| formula | symmetry | method | result | experiment |
|---|---|---|---|---|
| KAlF4 | I41/a | PBE | density 2.38 g/cm³; energy above competing phases 22 meV/atom; cohesive energy 4.82 eV/atom | - |
| Co3Ga | Pm-3m | r2SCAN | largest atomic moment 1.80 μB; magnetisation 1.26 T; size of the spin polarisation at Fermi level 67 % | - |
| hexagonal HgO | P3121 | r²SCAN+rVV10 | density 11.21 g/cm³; energy above competing phases -411 meV/atom; cohesive energy 2.24 eV/atom | density = 11.14 g/cm³ (trigonal); HgO (rhombic, Pnma): cohesive energy = 2.0619 eV per atom (0 K) |
| LiMnPO4 (lithium manganese(II) phosphate) | Cc | r²SCAN+U | net moment 0.00 μB/atom | - |
| ordered Cs0.5Na0.5AsO3 | C2 | HSE06 | computed band gap 5.52 eV | - |
| Mn3Li3Rb2O8 | F222 | r²SCAN+U | density 2.64 g/cm³ | - |
| Lu2O2(SO4) (lutetium oxysulphate) | C2/c | HSE06 | computed least direct gap 7.36 eV | - |
| VAgTl2O4 | P21/m | r²SCAN+rVV10 | net moment 0.00 μB/atom | - |
| CdLi2Se2 | P3m1 | r²SCAN+rVV10 | energy of formation -1.10 eV/atom | - |
| In2ZrBr6 | P4/mnc | r2SCAN | energy of formation -1.26 eV/atom | - |
| Sr(IO3)2 (strontium iodate) | P-3 | r²SCAN+rVV10 | volume 15.9 Å³/atom | Sr(IO3)2 (P-1): volume = 16.06 Å³/atom (296 K, diffraction) |
| RbPd4S2 | Cmmm | r²SCAN+rVV10 | density 7.07 g/cm³; energy above competing phases 34 meV/atom; cohesive energy 4.05 eV/atom; states at Fermi level 0.78 per eV per atom | - |
| LiPO3 (lithium metaphosphate) | Aem2 | HSE06 | volume 12.1 Å³/atom | LiPO3 (P21/c): volume = 11.91 Å³/atom (diffraction) |
| Nb2Hf3Ge3 | P63/mcm | r2SCAN | density 10.76 g/cm³; energy above competing phases -16 meV/atom; cohesive energy 6.18 eV/atom; states at Fermi level 0.54 per eV per atom | - |
| Ni16Mn6Ge7 | Fm-3m | r2SCAN | computed band gap 0.00 eV | - |
| CdBi2S4 | Fd-3m | r²SCAN+rVV10 | volume 26.6 Å³/atom | - |